MgLaCuZn (F$\bar{4}$3m, #216), constrained to the MgScCuZn lattice; r2SCAN; computed E$_g$ 0.00 eV
Be$_2$Hg$_2$STe$_3$ (Pmm2, #25), -3% (001) biaxial strain, out-of-plane dimension fixed; GW (G₀W₀@PBE); computed E$_g$ 0.70 eV
NbCoNiAl (F$\bar{4}$3m, #216), under uniaxial strain of +2% in the [111] direction, other dimensions fixed; PBEsol+DMFT; computed E$_g$ 0.00 eV
full-Heusler ScNi$_2$Sn; HISS; computed E$_g$ 0.00 eV
SrSnF$_6$ (R$\bar{3}$m, #166); HSE06; computed E$_g$ 7.26 eV
MgCd$_3$Te$_3$Se (Pm, #6); MS1; computed E$_g$ 1.15 eV
CdSn$_2$Se$_2$Te (P3m1, #156), -3% biaxial strain parallel to (0001); HISS+SOC; computed E$_g$ 0.00 eV
CoPtSe$_4$ (P2/m, #10); HSE06; computed E$_g$ 0.00 eV
scheelite-type CaMoO$_4$, ε_[110] = +3%, uniaxial; PBEsol; computed E$_g$ 3.32 eV; vs experimental value: unstrained CaMoO4 (tetragonal scheelite, I41/a): band gap = 3.79 eV (powder, UV-vis diffuse reflectance)
TaAl (P6$_3$/mmc, #194); optB88-vdW; computed E$_g$ 0.00 eV; vs experimental value: TaAl (phase not stated): band gap = 0 eV (metallic, no gap)
BeZnGe$_2$N$_4$ (I$\bar{4}$, #82); M06-SX; computed E$_g$ 4.34 eV
BaGaPO (P3m1); B1WC; computed E$_g$ 2.49 eV
cubic InN, ε_[111] = -1.2%, uniaxial; HSE06; computed E$_g$ 0.46 eV; vs experimental value: unstrained InN (zincblende, F-43m): band gap = 0.61 eV (direct)
V8Pd (I4/mmm), at 4.5 GPa; HSE06; computed E$_g$ 0.00 eV
half-Heusler YPtSb; PBEsol; computed E$_g$ 0.36 eV; vs experimental value: band gap = 0.16 eV (high-temperature resistivity)
ordered Sn$_{0.375}$Ge$_{0.25}$Si$_{0.375}$ (P3m1, #156); r2SCAN+rVV10; computed E$_g$ 0.00 eV
LaAuGa6 (P4/mmm); HSE03; computed E$_g$ 0.00 eV
BaMg$_2$InGa (I4mm, #107); r2SCAN+D3(BJ)-ATM; computed E$_g$ 0.00 eV
LiSrP (P$\bar{6}$m2, #187); r2SCAN; computed E$_g$ 1.17 eV
Zn3Si (P63/mmc), on the lattice of Cu3Si; HSE12s; computed E$_g$ 0.00 eV
SnZrF6 (R-3); HSE12s; computed E$_g$ 5.65 eV
Zn$_2$SnGeP$_4$ (I$\bar{4}$, #82), sheared by +2.4% between the [100] and [001] axes; LDA; computed E$_g$ 0.98 eV
CoPd$_5$ (P$\bar{6}$2m, #189), +2.25% biaxial strain parallel to (10$\bar{1}$0); r2SCAN (remark: doubtful: the cell isn't fully relaxed); computed E$_g$ 0.00 eV
In2Al5As4P3 (R3m); revPBE0+SOC; computed E$_g$ 2.06 eV